{"compound": "indium gallium nitride InGa2N3", "space_group": "P3m1, #156", "system": "+2.4% uniaxial deformation along [1-100]", "method": "PBE", "direction-averaged hole mass m_h (harmonic mean) [m0]": 0.210}
{"compound": "TiVGa5 intermetallic", "space_group": "Pmc21, #26", "method": "PBEsol", "DOS near E_F (about ±0.4 eV) [states/eV per atom]": 0.483}
{"compound": "ScTeCl", "system": "ultrathin sheet, uniaxial strain ε_xx = +1%, x ∥ shortest lattice vector", "method": "r²SCAN", "average electron effective mass [m0]": 0.87}
{"compound": "zirconium platinum silicide ZrPtSi", "space_group": "F-43m, #216", "method": "PBE", "formation energy from the elements [eV/atom]": -1.02}
{"compound": "zinc tin oxide ZnSnO2", "space_group": "P4mm, #99", "system": "under 4 GPa", "method": "rev-vdW-DF2", "calculated electronic band gap [eV]": 0.92}
{"compound": "ZrP2", "space_group": "Pnma", "system": "+2% uniaxial strain along [010]", "method": "PBE", "atomic volume [Å^3/atom]": 17.0, "measured": "unstrained ZrP2 (Pnma): volume 16.69 Å³/atom (diffraction)"}
{"compound": "L12 Fe3Ge", "system": "-1% uniaxial deformation along [110]", "method": "PBEsol", "total magnetic moment per atom [Bohr magnetons per atom]": 1.56, "measured": "unstrained Fe3Ge (cubic L1_2 (ε1), Pm-3m): saturation moment per atom 1.65 μB (0 K)"}
{"compound": "AlZr intermetallic", "space_group": "P-6m2, #187", "method": "r²SCAN", "atomic volume [Å^3/atom]": 20.0}
{"compound": "beryllium zinc oxide Be5ZnO6", "space_group": "Cm, #8", "system": "-1% (001) biaxial strain", "method": "PBE", "lattice parameter a [Å]": 14.65, "cell parameter along the b axis [Å]": 2.752, "c [Å]": 4.588, "crystallographic density D_x [g cm⁻³]": 3.707, "average distance from each atom to its closest neighbor [Å]": 1.664, "minimum first-shell coordination distance d_min of Be [Å]": 1.580}
{"compound": "TiNb intermetallic", "space_group": "Cmmm, #65", "method": "PBE", "total DOS at the Fermi energy [states/eV per atom]": 1.755, "Fermi-surface average of v_F [10⁵ m/s]": 3.464, "arithmetic mean of the Voigt and Reuss shear moduli [GPa]": 36.35, "modulus of elasticity (Hill average) [GPa]": 100.2, "energy difference ΔE with respect to the Pmmn phase [meV/atom]": -58.97, "ν (Hill average)": 0.379, "measured": "Ti0.5Nb0.5 (alloy, β, Im-3m): Young's modulus 85 GPa (polycrystal, annealed 800 °C, water quenched)"}
{"compound": "AlB3N4", "space_group": "Pmm2, #25", "system": "under 4.5 GPa", "method": "PBE+D3(BJ)", "calculated electronic band gap [eV]": 2.12}
{"compound": "Au2AgInSn4 intermetallic", "space_group": "P2/m, #10", "method": "PBEsol", "calculated electronic band gap [eV]": 0.00}
{"compound": "niobium chromium carbide Nb3CrC2", "space_group": "Cm, #8", "system": "using the Nb3WC2 cell parameters", "method": "PBEsol", "DOS near E_F (about ±0.2 eV) [states/eV per atom]": 0.573, "highest spin moment of any atom [μB]": 0.126}
{"compound": "vanadium cobalt germanide VCo2Ge", "space_group": "Fm-3m, #225", "system": "under 8 GPa", "method": "PBEsol", "atomic volume [Å^3/atom]": 11.1}
{"compound": "GeSn2C2", "space_group": "Imm2, #44", "method": "r2SCAN+rVV10", "remark": "doubtful: the average over energy may be far from the value at the Fermi level itself, and can even change the other way", "DOS near E_F (about ±0.2 eV) [states/eV per atom]": 0.290}
{"compound": "GeSe2 (germanium diselenide)", "space_group": "P63/mmc, #194", "method": "PET-OMAD-S (machine-learned potential)", "remark": "doubtful: it includes the strain energy of another functional's geometry", "formation energy from the elements [eV/atom]": 0.03, "measured": "GeSe2 (P21/c): formation enthalpy -102 kJ/mol, or -0.353 eV per atom (by combustion calorimetry in fluorine)"}
{"compound": "AlN (aluminum nitride)", "space_group": "Fm-3m, #225", "method": "SCAN", "atomic volume [Å^3/atom]": 8.2, "measured": "AlN (P63mc): volume 10.43 Å³/atom (diffraction)"}
{"compound": "NiBr2 (nickel dibromide)", "system": "ultrathin sheet", "method": "PET-OMat-S (machine-learned potential)", "remark": "without LO-TO splitting", "highest optical phonon frequency at Γ [1/cm]": 203}
{"compound": "HfTiO4 (hafnium titanate)", "space_group": "I41md, #109", "system": "+2.25% (001) biaxial strain", "method": "HSE06", "calculated smallest direct gap [eV]": 4.057}
{"compound": "A15 Nb3Si", "space_group": "Pm-3n, #223", "method": "PBEsol", "DOS near E_F (about ±0.2 eV) [states/eV per atom]": 1.252, "arithmetic mean of the Voigt and Reuss shear moduli [GPa]": 91.15, "modulus of elasticity (Hill average) [GPa]": 236.7, "second-order elastic constant C11 [GPa]": 350.1, "second-order elastic constant C12 [GPa]": 118.6, "second-order elastic constant C44 [GPa]": 77.63}
{"compound": "Ge7C", "space_group": "P3m1, #156", "method": "PBEsol", "crystallographic density D_x [g cm⁻³]": 5.356, "average distance from each atom to its closest neighbor [Å]": 2.281, "lattice parameter a [Å]": 3.835, "c [Å]": 12.67, "mean bond length between the C site and its 4 nearest neighbours [Å]": 2.210}
{"compound": "AuAg3In2 intermetallic", "space_group": "P-6m2, #187", "method": "MACE-MPA-0 (machine-learned potential)", "formation energy from the elements [eV/atom]": -0.07}
{"compound": "Ag3RbBrICl2", "space_group": "P4/mmm, #123", "method": "PBEsol", "crystallographic density D_x [g cm⁻³]": 5.301, "average distance from each atom to its closest neighbor [Å]": 2.886, "lattice parameter a [Å]": 5.772, "c [Å]": 6.458, "mean bond length between the Ag site and its 6 nearest neighbours [Å]": 3.000}
{"compound": "Mg3Ir intermetallic", "space_group": "P63/mmc, #194", "method": "r²SCAN", "remark": "doubtful", "DOS near E_F (about ±0.2 eV) [states/eV per atom]": 0.304}